Simulation summary

With DFT (r2SCAN), we obtain for GaSc2AlN4 in P2/m a shear modulus (Hill average) of 139.2 GPa, a Young's modulus (Hill average) of 348.1 GPa, a Poisson's ratio (Hill average) of 0.250, a longitudinal speed of sound in a polycrystal of 9.176 km/s and a transverse speed of sound in a polycrystal of 5.297 km/s.

Calculations on Li3Al in I4/mmm with DFT (PBE) yield a volume of 17.0 Å³ per atom.

Calculations on GaCrO3 in R3c (on the lattice of InCrO3) with hybrid DFT (HSE06) yield a largest spin moment on one atom of 2.986 μB.

With DFT (PBE), we obtain for hexagonal GST124 in R-3m (remark: doubtful) a density of states within about 0.2 eV of the Fermi level of 0.313 states/eV per atom.

With DFT (r2SCAN), we obtain for ZrSi3C2Ge2 in R3m (remark: doubtful) a density of states within about 0.2 eV of the Fermi level of 0.341 states/eV per atom.

With DFT (PBE), we obtain for Fe2CoPt in P2/m (on the lattice of Fe2CoNi) a magnetic moment of 1.84 μB per atom.

With DFT (PBEsol), we obtain for Pb4SSe3 in P-6m2 a hole mass (harmonic mean over directions) of 0.236 m_e.

With DFT (PBEsol), we obtain for RbC8 (rubidium graphite) in P6/mmm a bulk modulus of 103 GPa.

With DFT (r2SCAN), we obtain for Pb5C3Ge2 in P3m1 (at 3 GPa) a volume of 22.3 Å³ per atom.

With DFT (LDA), we obtain for a sheet of PbSe (on the lattice of SnSe) a theoretical smallest direct gap of 0.972 eV.

With DFT (r2SCAN), we obtain for Pd2PSb2Cl in P21 a density of 6.970 g/cm³, a mean distance to the nearest neighbour of 2.527 Å, a lattice constant a of 6.324 Å, a lattice constant b of 6.263 Å, a lattice constant c of 6.341 Å and a β of the conventional cell of 97.28 °.

Calculations on BaFe2S3 in Cmcm (-1.5% uniaxial strain along [100]) with PET-MAD-S 1.6 (machine-learned potential) yield an energy relative to the unstrained cell of 0.947 meV/atom and a uniaxial stress, positive in tension of -1.022 GPa.

Measurements on unstrained PbTe (rocksalt, Fm-3m) find a smallest direct gap of 0.32 eV (300 K). Calculations on rock salt lead(II) telluride in Fm-3m (+2.4% biaxial strain in the (111) plane, other dimensions held) with GW (G0W0 from PBE) yield a theoretical smallest direct gap of 0.992 eV.

Experimentally, LiBiF6 (R-3) has a volume of 13.55 Å³/atom (diffraction). Calculations on LiBiF6 (lithium hexafluorobismuthate) in R-3 with WC yield a volume of 14.5 Å³ per atom.

As measured, Bi2S3 (Pnma) has a volume of 25.35 Å³/atom (diffraction). With PBE+D3(BJ), we obtain for Bi2S3 (bismuth(III) sulfide) in R-3m a volume of 25.4 Å³ per atom.

Calculations on a sheet of GeBiSbS4 with DFT (LDA) yield a theoretical band gap of 0.00 eV.

Calculations on ScGe2SbTe5 in P3m1 (-1.5% biaxial strain in the (0001) plane) with rev-vdW-DF2 yield a strain normal to the (0001) plane of 1.236 %.

With HSE06@PBE, we obtain for Zn2InAl3O8 in Cm (+2% uniaxial strain along [100]) a theoretical smallest direct gap of 3.838 eV.

With PBE+D3(BJ), we obtain for TiMoS4 in P-6m2 (at 4 GPa) a volume of 16.6 Å³ per atom.

With DFT (r2SCAN), we obtain for Mn4Hg3Pd in Im-3m a magnetic moment of 0.00 μB per atom.

Measurements on FePt (L1_0, P4/mmm) find a saturation moment per atom of 1.7 μB (approximate value, magnetometry). With DFT (r2SCAN), we obtain for FePt (iron platinum) in Pm-3m (remark: not the ground state) a magnetic moment of 1.81 μB per atom.

With HSE06@PBE, we obtain for BaCaMg4As4 in P2/m (-2.4% biaxial strain in the (001) plane, other dimensions held) a theoretical smallest direct gap of 1.823 eV.

With PBE+rVV10L, we obtain for a sheet of Cd3GeSSe2Te a theoretical band gap of 0.00 eV.

With DFT (PBE), we obtain for CSi2 in C2/m (-2.4% biaxial strain in the (100) plane, other dimensions held) (remark: doubtful) an energy relative to the unstrained cell of 15.96 meV/atom.